Simulation summary

[SevenNet-0 (machine-learned potential)] Sn2PbSrO6 (R3), -1.6% uniaxial deformation along [0001]: atomic volume = 15.5 Å³ per atom
[HSE06] RuPt2NiAl4 (Cmmm): calculated bandgap = 0.00 eV
[PBEsol] ilmenite-type NiMnO3, -3% equibiaxial strain in (0001), other strain components zero: magnetic moment = 0.20 μB per atom; vs measured: unstrained NiMnO3 (ilmenite, R-3): saturation moment per atom 0.14 μB (approximate, per formula unit)
[vdW-DF-C09] SrVO2 (C2/m): largest local spin magnetic moment μ_spin = 2.222 μB
[TPSS] Zn2SeTe (Pmn21): orientationally averaged effective hole mass (harmonic average) = 0.428 mₑ
[PBEsol] BaCuGaGe2 (I-4m2): softest optical mode frequency at q = 0 (negative if unstable) = -44.07 cm⁻¹
[BLYP+U] Y2PdAg (P4/mmm) (remark: doubtful): average electron speed at the Fermi level = 4.452 10⁵ m/s
[r²SCAN] LuTe (P-6m2): B0 = 68 GPa
[BLYP] Mn4HgSTe4 (R3m) (remark: not the ground state; doubtful: it includes the strain energy of another functional's geometry): formation energy from the elements = -0.22 eV per atom
[r2SCAN-L] InY2Mg (Fm-3m), keeping the MgSc2In lattice: calculated bandgap = 0.00 eV
[HISS] Ba2OsBiO6 (R-3), at 6 GPa (remark: not the ground state): atomic volume = 14.6 Å³ per atom
[r²SCAN] AlGa2InP2As2 (Cm) (remark: without LO-TO splitting): maximum zone-center phonon frequency (no LO-TO splitting) = 422 cm⁻¹
[LDA] Au2MgCa (C2/m): DOS near EF (about ±0.4 eV) = 0.442 states/eV per atom
[HISS] ZnMgGe2As4 (Pc): atomic volume = 23.4 Å³ per atom
[SevenNet-0+D3(BJ) (machine-learned potential)] HfHgBr6 (R-3): atomic volume = 29.9 Å³ per atom
[r2SCAN+rVV10] Rh2Cr (Cmcm): calculated bandgap = 0.00 eV
[PBEsol] In4NP2As (Cm): formation energy from the elements = -0.07 eV per atom
[HSE06] Al3InN2As2 (P3m1), under 10 GPa: calculated bandgap = 0.00 eV
[PET-OMAD-S (machine-learned potential)] GaP (P42/mnm): GH = 34.80 GPa, VRH-averaged elastic modulus E = 90.17 GPa, C11 = 107.7 GPa, C12 = 55.64 GPa, C13 = 46.44 GPa, C33 = 154.0 GPa; vs measured: GaP (F-43m): shear modulus 55.3 GPa (isotropic average of measured elastic constants), Young's modulus 142 GPa
[TASK] InAlB2N4 (I-42m): calculated minimum direct band gap = 3.809 eV
[HSE06] Th2N2Se (P-3m1), +2% uniaxial strain along [1-100]: calculated minimum direct band gap = 2.451 eV
[PET-OMat-S (machine-learned potential)] CrRb2H5 (P4/mmm) (remark: not the ground state): GH = 11.83 GPa, VRH-averaged elastic modulus E = 29.34 GPa, C11 = 35.76 GPa, C12 = 4.17 GPa, C13 = 9.72 GPa, C33 = 56.57 GPa
[r2SCAN+D3(BJ)] Sn2ZrS2Se4 (P3m1), -2.4% uniaxial deformation along [0001]: average transverse strain = 0.211 %
[HSE06] Mo (P6/mmm): DOS near EF (about ±0.2 eV) = 1.223 states/eV per atom, average electron speed at the Fermi level = 3.793 10⁵ m/s
[PET-OMat-S (machine-learned potential)] Ni3CoCr (Cm): GH = 105.0 GPa, VRH-averaged elastic modulus E = 264.7 GPa, largest normal-mode wavenumber at the simulation cell's Brillouin-zone center = 276.1 cm⁻¹, ΔE_mix vs. I4/m CrCo4 and I4/m CrNi4 = 15.34 meV per atom, VRH Poisson's ratio = 0.260, polycrystalline P-wave velocity = 6.066 km/s
[AM05] SnHgCuAuS4 (I-4): formation energy from the elements = -0.17 eV per atom
[HSE06] Ni2BaP2 (I4/mmm): atomic volume = 18.5 Å³ per atom
[PET-OMat-S (machine-learned potential)] chalcopyrite GaCuS2: average lattice thermal conductivity at room temperature = 8.567 W m-1 K-1, κph(300 K) perpendicular to the c axis = 8.393 W m-1 K-1, phonon thermal conductivity along the c-axis at room temperature = 8.914 W m-1 K-1, orientation-averaged phonon thermal conductivity at room temperature for isotopically pure material = 8.618 W m-1 K-1; vs measured: thermal conductivity 9.3 W/(m K) (295 K)
[r2SCAN+D3(BJ)] GaS (R-3m), -1.5% uniaxial deformation along [0001]: atomic volume = 21.2 Å³ per atom; vs measured: unstrained GaS (P63/mmc): volume 21.57 Å³/atom (diffraction)
[WC] Ag4Ni (I4/m): atomic volume = 15.6 Å³ per atom
[PET-MAD-S 1.6 (machine-learned potential)] ZrLiRbF6 (P312): C44 = 14.51 GPa, VRH Poisson's ratio = 0.302, polycrystalline P-wave velocity = 3.770 km/s, vt (polycrystal) = 2.009 km/s, θD from the mean sound velocity = 259.4 K
[HSE06] Mg2Bi2S4IBr (Cm): calculated bandgap = 2.86 eV